Task: estimate the DFT (r2SCAN) result for rocksalt GaSb.
Answer: theoretical band gap 0.00 eV
As measured, GaSb (sphalerite, F-43m) has a band gap of 0.68 eV (298 K).

Task: estimate the MACE-MPA-0+D3(BJ) (machine-learned potential) result for orthorhombic Mo2Se3Te in #25 (under biaxial strain of -0.75% in the (010) plane).
Answer: volume 21.2 Å³/atom

Q: What does DFT-PBE give for Hf3CN2 in P-3m1 (+1% uniaxial strain along [0001])?
A: The density of states within about 0.2 eV of the Fermi level is 0.260 states/eV per atom.

Q: What does DFT-PBEsol give for post-perovskite CaIrO3 (at 8 GPa)?
A: The spin polarisation near the Fermi level is -8.95 %.

Task: estimate the PW91 result for tetragonal SrPbZr2O6 in #123.
Answer: formation energy -3.00 eV/atom

Task: estimate the B3LYP result for anatase HfO2.
Answer: theoretical band gap 6.32 eV
When HfO2 (phase not stated) is measured, the band gap is 6.0 eV (gate oxide).

Q: What does DFT-PBEsol give for monoclinic GeSiO4 in #5 (+0.75% uniaxial strain parallel to [100])?
A: The mean electron effective mass is 0.59 m_e.

Task: estimate the PET-OMat-S (machine-learned potential) result for TiTaRuAl in P4mm.
Answer: formation energy -0.33 eV/atom

Q: What does EAM (force field) give for Co4Ni3Cu in Pmmm (-1.5% uniaxial strain along [010])?
A: The energy relative to the unstrained cell is 0.816 meV/atom and the uniaxial stress, positive in tension is -1.554 GPa.

Q: What does DFT-PBEsol give for face-centered cubic Rh?
A: The density of states within about 0.2 eV of the Fermi level is 1.266 states/eV per atom, the mean Fermi velocity is 6.215 10⁵ m/s, the shear modulus (Hill average) is 174.9 GPa, the Young's modulus (Hill average) is 438.5 GPa, the elastic constant C11 is 471.7 GPa and the elastic constant C12 is 208.4 GPa.
As measured, it has a shear modulus of 150 GPa (fcc), a Young's modulus of 386 GPa (fcc), a C11 of 413 GPa (fcc, 300 K) and a C12 of 193.5 GPa (single crystal, 300 K).

Task: estimate the DFT-PBE result for rhombohedral Cd2SeTe in #166.
Answer: density of states within about 0.2 eV of the Fermi level 0.311 states/eV per atom and mean Fermi velocity 4.470 10⁵ m/s

Q: What does DFT-PBE give for CuHfN2 in P3m1 (-3% uniaxial strain along [0001])?
A: The lattice constant a is 3.276 Å, the lattice constant c is 5.045 Å, the density is 9.565 g/cm³, the mean distance to the nearest neighbour is 2.004 Å, the shortest distance from Cu to its first shell of neighbours is 1.905 Å and the longest distance from Cu to its first shell of neighbours is 2.090 Å.

Task: estimate the SevenNet-l3i5+D3(BJ) (machine-learned potential) result for monoclinic Ga8Te3Se3S2 in #6.
Answer: shear modulus (Hill average) 10.87 GPa and Young's modulus (Hill average) 28.42 GPa

Task: estimate the GLLB-SC result for monoclinic Cd2SSe in #8.
Answer: mean electron effective mass 0.13 m_e

Q: What does DFT (r2SCAN) give for CGeSi4 in Imm2 (remark: doubtful)?
A: The density of states within about 0.2 eV of the Fermi level is 0.047 states/eV per atom.

Q: What does PET-OMat-S (machine-learned potential) give for tetragonal Mn2PdZn in #123 (under biaxial strain of +2.4% in the (001) plane) (remark: not the ground state)?
A: The energy relative to the unstrained cell is 5.399 meV/atom and the mean in-plane stress, positive in tension is 2.490 GPa.